Simulation summary

Compound; Space group; Method; Remark; Net magnetic moment [μB per atom]; lab value
Lu7Au2Te2; #44; PBE; -; 0.00; -
cubic perovskite potassium trifluoroberyllate; -; HSE06; -; 0.00; -
Al3B2P4O16(PO4); #5; r²SCAN; -; 0.00; -
ScFe2; #139; r²SCAN; -; 1.73; ScFe2 (P63/mmc): saturation moment per atom = 0.7733 μB (powder, 4 K, magnetometry)
CrAs2O7; #2; r²SCAN+U; -; 0.20; -
NbIrB; #62; PBE; -; 0.00; -
scacchite (manganese(II) chloride); #166; r²SCAN+U; the magnetic order is undecided; 1.67; -
Sc4NiPt; #97; r²SCAN; -; 0.31; -
KFeCl3; Pnma; r²SCAN+U; the magnetic order is undecided; 0.00; -
TlAlF4·H2O; P-1; r²SCAN; -; 0.00; -
zirconium trihydride (ZrH3); #167; r²SCAN; -; 0.00; -
RaNiO3; P63/mmc; r²SCAN; -; 0.00; -
Li8GeO6; #185; r²SCAN; -; 0.00; -
MgTiS2; #166; r²SCAN; -; 0.00; -
LuBi(BO3)2; #11; r²SCAN; -; 0.00; -
CsLi2Br3; #63; r²SCAN+rVV10; -; 0.00; -
Rb2NiPdF6; #51; r²SCAN+U; -; 0.00; -
Mn2SiTe4; Pccm; r²SCAN+rVV10; -; 0.00; -
SnS4; #1; r²SCAN+rVV10; -; 0.00; -
AcBN2; #167; r²SCAN+rVV10; -; 0.00; -
SrGd2TlN; #123; r²SCAN; -; 0.00; -
RbLiPt; #194; r²SCAN; -; 0.00; -
SBr2; Pnn2; r²SCAN+D4; -; 0.00; -
Rh2As; #129; r²SCAN; -; 0.00; -